Computed values

crystal & space group & system & functional & remark & result & measured \\
\hline
hexagonal Au4C2N3F3 & #189 & - & r²SCAN+D4 & doubtful: it includes the strain energy of another functional's geometry & heat of formation 0.52 eV per atom & - \\
Mg3SeTe2 & P3m1 & - & PBE & without LO-TO splitting & top zone-centre optical mode 293 cm⁻¹ & - \\
rhombohedral Al4TeSe2S & #160 & - & r²SCAN+D4 & doubtful: it includes the strain energy of another functional's geometry & heat of formation -0.73 eV per atom & - \\
hexagonal LiNbNCl & #187 & at 6 gigapascals & PBEsol & - & volume 12.1 Å^3/atom & - \\
hexagonal Ti2NBr & #187 & (0001)-plane biaxial strain: +1% & PBE & - & D(E) averaged from about 0.2 eV below to about 0.2 eV above EF 0.677 states/eV per atom; average vF 2.833 10⁵ m/s; strain energy per atom 2.772 meV atom⁻¹; average in-plane stress (tensile positive) 3.150 GPa & - \\
tetragonal Fe5Co4Pd & #83 & -0.8% uniaxial deformation along [110] & PBEsol & - & unit-cell parameter c 2.819 Å; D_calc 9.026 g/cm3; mean NN distance 2.433 Å; shortest Pd–neighbor distance in the first coordination shell 2.567 Å; distance from palladium to the furthest atom in its first coordination sphere 2.834 Å; mean lateral strain ε_lat 0.359 % & - \\
tetragonal Sr3Hf2TaO9 & #123 & - & MACE-MPA-0 (machine-learned potential) & - & volume 13.9 Å^3/atom & - \\
orthorhombic In3PSb2 & #44 & +1.5% strain along the [100] axis, no transverse cell relaxation & revPBE & - & calculated band gap Eg 0.00 eV & - \\
TiPS4 & - & two-dimensional structure, with the lattice vectors of CrPS4 & PBEsol & - & mean NN distance 2.117 Å; out-of-plane distance between the outermost atoms 3.902 Å; average distance from the Ti site to its 6 nearest neighbors 2.458 Å & - \\
rhombohedral Li2TaNbO6 & #146 & +1.6% strain along the [0001] axis, no transverse cell relaxation & PET-OMat-S+D3(BJ) (machine-learned potential) & - & strain energy per atom 2.082 meV atom⁻¹; uniaxial stress (tension positive) 3.869 GPa & - \\
ScYGa2O6 & R32 & at 4.5 GPa & PBE & - & volume 10.9 Å^3/atom & - \\
tetragonal Sr2HfTiO6 & #123 & at 15 gigapascals & PBE & - & ΔV/V0 -7.433 % & - \\
In3AlP3Sb & Amm2 & on the lattice of Ga3AlP3Sb & PBE & - & B0 112 GPa & - \\
monoclinic Ga6Se5S & #8 & - & r²SCAN+D3(BJ) & - & heat of formation -0.70 eV per atom & - \\
orthorhombic ScTaO4 & #65 & - & r2SCAN & - & calculated band gap Eg 3.08 eV & - \\
monoclinic NbMoCu3Al3 & #6 & +4.5% shear, axes [100] and [010] & SCAN & - & calculated band gap Eg 0.00 eV & - \\
NaAgNb2O6 & R3 & at 2 GPa & PBEsol & - & lattice parameter a 5.465 Å; unit-cell parameter c 13.69 Å; D_calc 5.808 g/cm3; mean NN distance 1.992 Å; average distance from the Ag site to its 6 nearest neighbors 2.529 Å & - \\
wurtzite SiC & - & +2.4% strain along the [1-100] axis, no transverse cell relaxation & PBE & - & calculated lowest direct band-gap energy E_dir 3.774 eV & unstrained SiC (3C, F-43m): smallest direct gap 6.0 eV (298 K) \\
sinoite (Si2N2O) & - & -3% biaxial strain parallel to (001), zero out-of-plane strain & PBEsol & - & mean NN distance 1.661 Å; shortest O–neighbor distance in the first coordination shell 1.624 Å; distance from oxygen to the furthest atom in its first coordination sphere 1.624 Å & - \\
hexagonal YAlO3 & #194 & - & PBE & - & D_calc 4.536 g/cm3; mean NN distance 1.946 Å; lattice parameter a 3.476 Å; unit-cell parameter c 11.47 Å; average distance from the Al site to its 5 nearest neighbors 1.932 Å & a = 3.678, c = 10.52 Å (hexagonal); YAlO3 (orthorhombic perovskite, Pnma): density 5.35 g/cm³ \\
orthorhombic LiBF4 & #63 & - & PBE & - & D_calc 2.217 g/cm3; mean NN distance 1.508 Å; lattice parameter a 6.266 Å; average distance from the Li site to its 8 nearest neighbors 2.348 Å & LiBF4 (P3121): density 1.967 g/cm³ \\
monoclinic Cu7Zn & #10 & - & PET-OMAD-S (machine-learned potential) & - & lowest q = 0 optical phonon frequency ν_opt (minus sign if imaginary) 79.61 cm⁻¹ & - \\
B11 TiCu & - & - & PET-OMAD-S (machine-learned potential) & - & volume 13.8 Å^3/atom & volume 14.22 Å³/atom (diffraction) \\
Co2IrSi6 & P-3m1 & - & PET-OMat-S (machine-learned potential) & - & B0 142 GPa & - \\
alpha-PbO2-type TiO2 & - & (100)-plane biaxial strain: -2% & GFN1-xTB (tight binding) & - & hole effective mass mh* harmonically averaged over directions 1.014 m_0; strain energy per atom 7.680 meV atom⁻¹; average in-plane stress (tensile positive) -6.836 GPa & unstrained TiO2 (anatase, I41/amd): hole mass 0.8 m_e \\
brownmillerite Sr2In2O5 & Ima2 & -2% uniaxial strain along [001] & PBE & - & calculated band gap Eg 0.92 eV & - \\
CoNiSi2 & Pmc21 & - & PBE & - & distance from nickel to the furthest atom in its first coordination sphere 2.745 Å & - \\
hexagonal HfNb3N4 & #187 & - & PBEsol & - & D(E) averaged from about 0.2 eV below to about 0.2 eV above EF 0.189 states/eV per atom & - \\
tetragonal TiSnS4 & #82 & -3% uniaxial deformation along [001] & LDA & - & lattice parameter a 5.362 Å; unit-cell parameter c 9.879 Å; D_calc 3.448 g/cm3; mean NN distance 2.271 Å; shortest S–neighbor distance in the first coordination shell 2.245 Å; distance from sulfur to the furthest atom in its first coordination sphere 2.401 Å & - \\
cubic Y3InO & #221 & - & WC & - & D(E) averaged from about 0.2 eV below to about 0.2 eV above EF 0.552 states/eV per atom & - \\
Sn2S3Se & - & sheet, on the lattice of Mo2S3Se & AM05 & - & D(E) averaged from about 0.2 eV below to about 0.2 eV above EF 0.251 states/eV per atom & - \\
tetragonal Hf2Cd & #139 & - & PBEsol & - & lowest q = 0 optical phonon frequency ν_opt (minus sign if imaginary) 90.06 cm⁻¹ & - \\